Computed values

Task: estimate the PBEsol result for tetragonal VTaC₂ (space group P4/mmm).
Answer: bulk modulus 329 GPa

Q: What does PBE give for orthorhombic Zr₂PbBaO₆ (space group Pmm2)?
A: The calculated band gap is 3.42 eV.

Task: estimate the PBE result for Ni2In-type NiMnGe.
Answer: density of states within about 0.2 eV of the Fermi level 0.711 states/eV per atom, spin polarisation near the Fermi level -18.71 % and largest spin moment on one atom 2.897 μB

Q: What does r2SCAN give for tetragonal Cs₂SiCl₂F₄ (space group I4/mmm)?
A: The lattice constant a is 6.944 Å, the lattice constant c is 8.386 Å, the density is 3.620 g/cm³, the mean distance to the nearest neighbour is 2.177 Å, the shortest distance from Si to its first shell of neighbours is 1.685 Å and the longest distance from Si to its first shell of neighbours is 1.685 Å.

Task: estimate the PBE result for Ca2ZrTiO6 (space group Pmm2) (remark: without LO-TO splitting).
Answer: top optical phonon 745 cm-1

Q: What does PET-OMat-S (machine-learned potential) give for orthorhombic dilithium iron tetrachloride (space group Cmmm)?
A: The energy of formation is -1.50 eV/atom.

Q: What does rev-vdW-DF2 give for rhombohedral GeSnBr₂I₂ (space group R3m) (-1.2% axial strain in the [1-100] direction)?
A: The energy relative to the unstrained cell is 0.458 meV/atom and the uniaxial stress, positive in tension is -0.329 GPa.

Q: What does PBE give for orthorhombic Al₃GaAs₄ (space group Amm2) (remark: without LO-TO splitting)?
A: The top optical phonon is 371 cm-1.

Task: estimate the r2SCAN+SOC result for an atomically thin sheet of gallium monosulfide (+2.4% equibiaxial in-plane strain).
Answer: calculated band gap 2.29 eV

Q: What does r2SCAN give for Mg2CdZn3O6 (space group Cm) (-1.5% uniaxial strain along [001]) (remark: doubtful: two programs disagree under PBEsol)?
A: The hole mass (harmonic mean over directions) is 0.912 m_e.

Task: estimate the r2SCAN result for monoclinic TiNb₂HfSi₈ (space group Cm).
Answer: calculated band gap 0.00 eV

Task: estimate the LDA result for orthorhombic AlGaPSb (space group Pmm2) (remark: without LO-TO splitting).
Answer: top optical phonon 405 cm-1

Task: estimate the CHGNet 0.3.0 (machine-learned potential) result for rhombohedral lanthanum iron oxide (space group R-3c) (-1.5% equibiaxial strain in (0001)).
Answer: volume 12.3 Å³/atom
Experiment gives unstrained LaFeO3 (Pnma) a volume of 12.11 Å³/atom (diffraction).

Q: What does rev-vdW-DF2 give for monoclinic SnGe₃Se₂Te₂ (space group Pm) (-3% equibiaxial strain in (001))?
A: The energy relative to the unstrained cell is 16.98 meV/atom and the mean in-plane stress, positive in tension is -3.300 GPa.

Q: What does r2SCAN give for orthorhombic Re₄Y₂SiGeC₂ (space group Amm2) (-3.6% (001) biaxial strain, out-of-plane dimension fixed)?
A: The mean in-plane stress, positive in tension is -20.37 GPa.

Task: estimate the PBE result for cubic cesium thallium trichloride (space group Fm-3m) (-2% axial strain in the [111] direction).
Answer: volume 36.3 Å³/atom